Calculated properties

## thortveitite-type Mn2V2O7, +2% biaxial strain in the (100) plane
PBE results
mean atomic volume: 12.9 Å³/atom
experiment: unstrained Mn2V2O7 (C2/m): volume 12.85 Å³/atom (diffraction)

## ordered AlSe0.5S0.5 (#187), -0.8% biaxial strain in the (0001) plane
PBE+D3(BJ) results
mean atomic volume: 22.6 Å³/atom

## CrN (#139), -1% uniaxial strain along [001]
r2SCAN+rVV10 results
magnetic moment: 0.00 μ_B/atom

## Y3Sc2AlN6 (#10)
r2SCAN results
a: 5.767 angstrom
lattice parameter b: 3.287 angstrom
c-axis lattice parameter: 8.119 angstrom
D_calc: 5.046 g cm⁻³
⟨d_NN⟩: 2.254 angstrom
angle between the a and c axes of the conventional cell: 90.73 degrees